Simulation summary

| Compound | Space group | Case | Method | Result | experiment |
|---|---|---|---|---|---|
| ordered Sn$_{0.5}$Ge$_{0.5}$O$_{2}$ | Cmmm | under biaxial strain of +0.5% in the (001) plane | PBEsol | calculated VBM–CBM gap 0.88 eV | - |
| Nb$_{2}$O$_{5}$ | I4/mmm | - | MACE-MPA-0 (machine-learned potential) | volume 19.4 Å³/atom | Nb2O5 (C2/c): volume 11.91 Å³/atom (diffraction) |
| 2H ε-GaSe | - | - | PBE+D3(BJ) | volume 24.4 Å³/atom | volume 24.14 Å³/atom (diffraction) |
| 2H-CuScO$_{2}$ | - | - | PBE | electron effective mass m* 1.01 m0 | - |
| Ir2NiSi6 | I4/mmm | - | PBEsol | formation energy -0.55 eV atom⁻¹ | - |
| W$_{2}$IrAg | Pmm2 | external pressure of 6 GPa | MACE-MPA-0 (machine-learned potential) | volume 15.3 Å³/atom | - |
| Zn$_{6}$SeTe$_{5}$ | P3m1 | - | vdW-DF-cx | directionally averaged hole effective mass (harmonic mean) 0.248 m0 | - |
| natrite (Na$_{2}$CO$_{3}$) | - | under biaxial strain of +1% in the (010) plane | HSE06@PBE | calculated VBM–CBM gap 5.96 eV | - |